Q: What does r2SCAN give for hexagonal SrHgSi (space group P6_3/mmc)?
A: The formation energy per atom is -0.5 eV/atom.

Q: What does an independent-particle absorption spectrum (r2SCAN, shifted to HSE06's gap) give for orthorhombic Ca4AsCl5 (space group Cmmm)?
A: The refractive-index anisotropy at 589 nm is 0.030, the n(589 nm) is 1.98 and the calculated optical absorption edge minus bandgap is 0.20 eV.

Experiment gives GdP5 (P21/m) a volume of 20.33 Å³/atom (diffraction).
Task: estimate the r2SCAN result for GdP5 (space group P21/m).
Answer: average volume per atom 21 Å³/atom

Task: estimate the r2SCAN+rVV10 result for monoclinic NbO2(ClO2) (space group Pc).
Answer: crystal density 3.68 g/cm3, formation energy with respect to competing phases 229 meV per atom and E_coh 4.78 eV/atom